DFT results

According to r²SCAN, Ta5NbSi2 (space group P-4m2) has a calculated density of 13.20 g/cm3, a mean nearest-neighbour (NN) spacing of 2.610 angstrom, a cell parameter a of 5.120 angstrom, a lattice constant c of 5.057 angstrom, a Nb–neighbour distance averaged over the 14 closest atoms of 2.968 angstrom and a Ta–neighbour distance averaged over the 14 closest atoms of 2.962 angstrom. At the GGA-PBEsol level, HgCdSTe (space group P3m1) shows a Γ-point frequency of the computational cell's topmost phonon branch of 246.5 cm^-1. According to BEEF-vdW, CdHgSb4S8 (space group C2/m) has a volume of 26.7 A^3/atom. According to r²SCAN, SrYRu2Ge2 (space group P4mm) has a density of states within about 0.2 eV of the Fermi energy of 0.626 states/eV per atom, an orientationally averaged unscreened plasma frequency of 2.366 eV, a bare in-plane plasma frequency ωp,ab of 2.402 eV, a ħω_p,c of 2.292 eV, a ρ0λ averaged over transport directions of 24.37 10⁻¹⁶ Ω m² and a ρλ figure of merit for basal-plane transport of 23.44 10⁻¹⁶ Ω m². At the OFR2 level, yttrium tantalate (space group Cmc21) (in the LaTaO4 lattice) shows a calculated energy gap of 3.54 eV. Experiment gives unstrained YTaO4 (phase not stated) an optical gap of 5.1 eV (absorbance spectrum). At the r²SCAN+D3(BJ) level, bismuth stannate (space group C2/m) (at 12 gigapascals) shows a minimum optical phonon frequency ω_min at the Γ point (imaginary modes negative) of 71.86 cm^-1, an ε∞ (isotropic average) of 5.416 and a directionally averaged long-wavelength refractive index of 2.327. At the LDA level, molybdenum phosphide (space group P-6m2) (+3% shear deformation between [0001] and [11-20]) shows a calculated energy gap of 0.00 eV. Measurements on unstrained MoP (P-6m2) find a band gap of 0 eV (a metal, no gap). According to r²SCAN, Sr2Lu2Cu2Se3S3 (space group Cm) (uniaxially strained by -1.5% along [010]) has a cell parameter a of 13.35 angstrom, a unit cell dimension b of 3.902 angstrom, a lattice constant c of 10.26 angstrom, a calculated density of 6.127 g/cm3, a mean nearest-neighbour (NN) spacing of 2.527 angstrom and a shortest center-to-vertex distance in the Lu coordination polyhedron of 2.671 angstrom. According to TM, MoCu (space group P63/mmc) has a formation energy per atom of 1.08 eV per atom. At the HSE level, Mg2Cd3S4Se (space group R3m) (biaxial ε∥ = -1.5%, (10-10) plane) shows a strain along the (10-10) plane normal of 1.555 %. At the AM05 level, pyrochlore Lu2V2O7 (space group Fd-3m) (at 12 GPa) shows a density of states within about 0.4 eV of the Fermi energy of 0.472 states/eV per atom, a spin polarisation near the Fermi level of 97.14 % and a maximum atom-resolved spin moment of 0.953 μ_B. In experiments on Lu2V2O7 (Fd-3m) at ambient pressure, the ordered moment is 0.95 μB (powder, for V, 5 K, SQUID saturation moment per V). At the HSE level, VRhZn (space group P4/nmm) (biaxial ε∥ = -1%, (001) plane) shows a calculated energy gap of 0.00 eV. At the HISS level, chalcopyrite MgSnAs2 (space group I-42d) shows a volume of 27.3 A^3/atom. According to GGA-PBEsol, Mg4PbSiO8 (space group P3m1) has a minimum optical phonon frequency ω_min at the Γ point (imaginary modes negative) of 64.50 cm^-1, an ε∞ (isotropic average) of 3.659 and a directionally averaged long-wavelength refractive index of 1.913. At the HSE level, Zr2FeRh (space group Cmmm) shows a calculated energy gap of 0.00 eV. At the mBJ level, Pb4SSe2Te (space group Cmmm) shows a calculated energy gap of 0.89 eV.